Calculated properties

## Na₂SiMoN₄ in #82, (001) in-plane biaxial strain of +4.5%
DFT (PBEsol) results
average electron effective mass: 1.04 m₀

## C27H20OS2 in P-1
HSE06+D3 results
computed E_gap: 2.55 eV

## orthorhombic U
r2SCAN meta-GGA results
average volume per atom: 19.6 Å³ per atom
experimental value: volume 20.75 Å³/atom (diffraction)

## W₃BC₃ in #44, at the lattice parameters of V₃BC₃
HSE06 hybrid DFT results
D(E) averaged from about 0.2 eV below to about 0.2 eV above E_F: 0.256 states/eV per atom

## CSe₂ in #136, pressurized to 1 GPa
HSE06+D3 results
remark: doubtful
average electron effective mass: 0.84 m₀

## Mg₃Cd₂HgTe₆ in #8, -1.5% [100] uniaxial strain
HSE06 hybrid DFT results
lattice parameter along the a axis: 16.78 Å
b lattice parameter: 4.629 Å
lattice parameter c: 11.02 Å
ρ_calc: 5.091 g/cm³
average distance from each atom to its closest neighbor: 2.807 Å
distance from tellurium to the closest atom in its first coordination shell: 2.791 Å

## AgPtCuAl₅ in #99, ε = +1.5% along [001], all other strain components zero
SevenNet-l3i5 (machine-learned potential) results
strain energy per atom: 1.221 meV per atom
stress along the uniaxial loading direction (positive for tension): 1.665 GPa

## CsNaInBi in R3m
r2SCAN+D4 results
average electron effective mass: 0.35 m₀

## Ge₄Sn₂SeTe₅ in #156
MACE-MPA-0 (machine-learned potential) results
Hill shear modulus: 12.86 GPa
modulus of elasticity (Hill average): 33.53 GPa
c11: 65.17 GPa
c12: 20.00 GPa
c13: 20.30 GPa
c33: 27.80 GPa

## Al₃BP₄ in #160
CAM-B3LYP results
computed lowest direct band-gap energy E_dir: 5.243 eV

## In₃AsSb₂ in #8
DFT (PBEsol) results
ΔH_f: -0.01 eV/atom

## Ag₆Au₂In in #71
MACE-MPA-0 (machine-learned potential) results
average volume per atom: 18.4 Å³ per atom

## Cs₃Rb₂CuBiSb in #160, pressurized to 4 GPa
DFT (PBEsol) results
average electron effective mass: 0.44 m₀

## ScInGa₂O₆ in #44
r2SCAN meta-GGA results
average volume per atom: 11.3 Å³ per atom

## H₄GeNBr₃ in #146
rev-vdW-DF2 results
remark: doubtful: it relaxed to a cell whose proportions differ from the given one's by over 8%
bulk modulus B: 11 GPa

## Sr3SiO in Pnma, +2.4% biaxial strain in the (001) plane, other dimensions held
HSE06 hybrid DFT results
computed E_gap: 0.91 eV
experimental value: unstrained Sr3SiO (Pnma): band gap 0.84 eV (powder, diffuse reflectance)

## FePtPdNi in #10
MACE-MPA-0 (machine-learned potential) results
bulk modulus B: 198 GPa

## ordered RbMg₀.₅Hg₀.₅F₃ in #225
PET-MAD-S 1.6 (machine-learned potential) results
bulk modulus B: 66 GPa

## Ti₂TaMoRh₂ in #99
HSE06 hybrid DFT results
lowest q = 0 optical phonon frequency ν_opt (minus sign if imaginary): 55.83 cm⁻¹

## CePtPO in P4/nmm
r2SCAN meta-GGA results
lattice parameter along the a axis: 4.022 Å
lattice parameter c: 8.092 Å
ρ_calc: 9.696 g/cm³
average distance from each atom to its closest neighbor: 2.385 Å
distance from phosphorus to the closest atom in its first coordination shell: 2.423 Å
largest P–ligand distance in the first coordination shell: 2.423 Å

## VSn₂Pt₂Te₁₀ in #164
r2SCAN+D3(BJ) results
net spin moment: 0.11 Bohr magnetons per atom

## Rb₂TiF₅ in #123
SevenNet-l3i5 (machine-learned potential) results
lowest q = 0 optical phonon frequency ν_opt (minus sign if imaginary): 32.88 cm⁻¹

## Ag₂AuGaF₆ in #12
DFT-LDA results
average volume per atom: 12.6 Å³ per atom

## HfGeSi₂O₈ in #143, (0001) in-plane biaxial strain of +0.8%
r2SCAN meta-GGA results
ε_⊥ (normal to the (0001) plane): -0.225 %

## W in #225
AM05+SOC results
D(E) averaged from about 0.2 eV below to about 0.2 eV above E_F: 0.995 states/eV per atom
average Fermi velocity: 4.802 10⁵ m/s

## BiSbS₃ in #12
evGW@r2SCAN results
computed E_gap: 1.69 eV

## ScPb₂VO₆ in #123
PET-OMat-S (machine-learned potential) results
remark: without LO-TO splitting
highest optical phonon frequency at Γ: 705 cm⁻¹

## Nb₆AgAu₃ in #38
r2SCAN meta-GGA results
Debye temperature Θ_D from the average sound velocity: 294.5 K

## ordered Mg₀.₂Zn₀.₈S₀.₂Te₀.₈ in #119
vdW-DF3-opt1 results
computed lowest direct band-gap energy E_dir: 1.219 eV

## Hf₂Ir in #140
LDA (VWN) results
D(E) averaged from about 0.2 eV below to about 0.2 eV above E_F: 0.903 states/eV per atom

## MnOs₄Co₂Pd in #139
DFT (PBEsol) results
average volume per atom: 12.9 Å³ per atom

## orthorhombic CsPbBr3 in Pnma, -1.5% biaxial strain in the (010) plane
DFT (PBEsol) results
average electron effective mass: 0.60 m₀